First-principles data

Crystal & Symmetry & experimental value & Functional & Remark & Result \\
\hline
γ-InSe & R3m & a = 4, c = 24.946 Å (γ-3R, single crystal) & AM05 & it relaxed far from the starting structure & unit-cell edge length a 4.021 angstrom; cell parameter along the c axis 39.522 angstrom \\
SiB6 & Pm-3m & - & r2SCAN0 & from a calculation that gave no moduli & C$_{11}$ 443 GPa; C$_{12}$ 21.3 GPa; C$_{13}$ 21.3 GPa; C$_{33}$ 443 GPa; C$_{44}$ -13.7 GPa; C$_{66}$ -13.7 GPa \\
Tl2O & R-3m & formation enthalpy = -43.18 kcal/mol (298 K) & HSE06 & - & formation energy from the elements -0.48 eV/atom \\
Sm$_2$Mn$_3$Sb$_4$S$_{12}$ & C2/m, No. 12 & volume = 22.05 Å³/atom (293 K, diffraction) & HSE06+D3 & D3 may have made this false & average volume per atom 20.7 Å^3/atom \\
AlB2-type MgB2 & P6/mmm & - & optB88-vdW & without LO-TO splitting & ω$_{max}$(Γ) 684 cm-1 \\
dimorphite (tetraarsenic trisulfide) & - & - & LAK & - & formation energy from the elements -0.16 eV/atom \\
α-magnesium bismuthide & P$\bar{3}$m1, No. 164 & shear modulus = 13.4 GPa (resonant ultrasound spectroscopy), Young's modulus = 36 GPa (by resonant ultrasound spectroscopy) & vdW-DF3-opt2 & - & modulus of elasticity in shear (isotropic) 16.0 GPa; isotropic modulus of elasticity E 42.0 GPa; isotropic Poisson's ratio 0.315; C$_{11}$ 62.8 GPa; C$_{12}$ 32.6 GPa; C$_{13}$ 19.5 GPa \\
chalcopyrite zinc tin phosphide & - & - & revPBE & - & highest zone-centre mode frequency (LO/TO splitting included) 335 cm-1 \\
chalcopyrite silver gallium selenide & I$\bar{4}$2d, No. 122 & C33 = 70.7 GPa (inelastic neutron scattering), C44 = 21.2 GPa (inelastic neutron scattering), C66 = 24.7 GPa (inelastic neutron scattering) & BEEF-vdW & - & C$_{33}$ 53.5 GPa; C$_{44}$ 19.1 GPa; C$_{66}$ 22.2 GPa \\
BaTi5O11 & P21/c & - & BLYP & - & unit-cell edge length a 7.709 angstrom; b lattice parameter 14.385 angstrom; cell parameter along the c axis 10.154 angstrom; ∠(a, c) 130.34 ° \\
MgCu2-type cerium dialuminide & - & formation enthalpy = -150 kJ/mol (give or take 0.021, at 300 K, by direct isoperibol calorimetry) & B3LYP & - & formation energy from the elements -0.61 eV/atom \\
silicon (Si) & - & a = 5.431 Å (face-centred cubic) & vdW-DF3-opt2 & - & unit-cell edge length a 5.451 angstrom \\
LBO (lithium triborate) & - & band gap = 7.78 eV (298 K, direct) & r2SCAN+rVV10 & - & calculated band gap E$_g$ 7.14 eV \\
B2 ScAl & Pm-3m & a = 3.45 Å (CsCl type, 298 K) & B3LYP & - & unit-cell edge length a 3.382 angstrom \\
rock-salt rubidium bromide & - & formation enthalpy = -389.2 kJ/mol, or -2.017 eV/atom (298 K, thermochemical table) & HSE06 & - & formation energy from the elements -1.90 eV/atom \\
defect chalcopyrite ZnGa2S4 & I-4 & - & B3LYP & - & calculated minimum direct band gap 3.51 eV \\
hafnium indium carbide MAX phase & - & - & optB86b-vdW & - & average volume per atom 17.5 Å^3/atom \\
gadolinium monosilicide (GdSi) & Pnma, No. 62 & a = 7.973, b = 3.858, c = 5.753 Å (diffraction, on the paper's own axes) & BLYP & - & unit-cell edge length a 8.169 angstrom; b lattice parameter 3.922 angstrom; cell parameter along the c axis 5.848 angstrom \\
mercurous sulfate (Hg$_2$SO$_4$) & P2/c, No. 13 & - & r2SCAN & - & crystal cohesive energy 3.23 eV/atom \\
NaLiHSiB$_3$O$_8$ & P2$_1$/c, No. 14 & - & r2SCAN+rVV10 & - & unit-cell edge length a 6.698 angstrom; b lattice parameter 13.741 angstrom; cell parameter along the c axis 7.608 angstrom; ∠(a, c) 123.98 ° \\
Heusler Pd$_2$ZrSn & - & - & r2SCANh & - & formation energy from the elements -0.82 eV/atom \\
scheelite-type potassium periodate & - & formation enthalpy = -467.23 kJ/mol (298 K) & HSE06+D3 & - & formation energy from the elements -0.70 eV/atom \\
Li$_2$In$_2$GeS$_6$ & Cc, No. 9 & - & PBE & - & formation energy from the elements -0.77 eV/atom \\
anti-ReO3 copper nitride & - & Cu3N (Pm-3m): smallest direct gap = 1.79 eV (direct Tauc gap, N-rich film sputtered in pure N2 at 3.5 Pa, surface oxidised, transmission) & optB88-vdW & - & calculated minimum direct band gap 0.87 eV \\